{"compound": "Li3PS4", "space_group": "P-43m", "method": "GGA-PBEsol", "mean atomic volume [Å³ per atom]": 26}
{"compound": "calcium tin sulfide (Ca6SnS8)", "space_group": "Fm-3m", "method": "SCAN", "mean atomic volume [Å³ per atom]": 24}
{"compound": "intermetallic YScAg2", "space_group": "P4/mmm", "method": "GGA-PBEsol", "mean atomic volume [Å³ per atom]": 21}
{"compound": "strontium lead selenide (SrPb5Se6)", "space_group": "C2/m", "system": "at 1.5 GPa", "method": "r²SCAN", "mean atomic volume [Å³ per atom]": 29}
{"compound": "NaLiAg2HfS4", "space_group": "P-42m", "system": "-2% biaxial strain in the (001) plane", "method": "PET-OMat-S (machine-learned potential)", "mean atomic volume [Å³ per atom]": 25}
{"compound": "Pb2SeTe", "space_group": "P4/nmm", "system": "biaxially strained by +2.4% in the (001) plane", "method": "GFN1-xTB (tight binding)", "mean atomic volume [Å³ per atom]": 30}
{"compound": "KNO3", "space_group": "R3m", "experiment": "volume = 15.53 Å³/atom (298 K, diffraction)", "method": "vdW-DF-cx", "mean atomic volume [Å³ per atom]": 15}
{"compound": "Rb2AsOF5", "space_group": "I4mm", "system": "biaxially strained by -0.5% in the (110) plane", "method": "r²SCAN", "mean atomic volume [Å³ per atom]": 17}
{"compound": "D019 Ni3Sn", "system": "biaxially strained by +1.6% in the (10-10) plane", "experiment": "unstrained Ni3Sn (P63/mmc): volume = 12.89 Å³/atom (diffraction)", "method": "MS0", "mean atomic volume [Å³ per atom]": 13}
{"compound": "sodium lithium telluride (Na3LiTe2)", "space_group": "P-4m2", "method": "MACE-MPA-0 (machine-learned potential)", "mean atomic volume [Å³ per atom]": 30}
{"compound": "Sc4CS3", "space_group": "Cmmm", "method": "r2SCAN+rVV10", "mean atomic volume [Å³ per atom]": 16}
{"compound": "CrMoSi4C6", "space_group": "P3m1", "method": "r²SCAN", "mean atomic volume [Å³ per atom]": 11}
{"compound": "B2PAs", "space_group": "I-42d", "system": "biaxially strained by +0.8% in the (100) plane", "method": "PET-OMAD-S (machine-learned potential)", "mean atomic volume [Å³ per atom]": 13}
{"compound": "silver manganese indium sulfide (AgMnInS3)", "space_group": "P1", "system": "biaxially strained by +2% in the (001) plane", "method": "N12", "mean atomic volume [Å³ per atom]": 23}
{"compound": "intermetallic LaCoIn5", "space_group": "P4/mmm", "method": "vdW-DF-C09", "mean atomic volume [Å³ per atom]": 23}
{"compound": "Cu4SnSiS6", "space_group": "Cm", "system": "biaxially strained by -1.2% in the (001) plane", "method": "PET-OMat-S (machine-learned potential)", "mean atomic volume [Å³ per atom]": 19}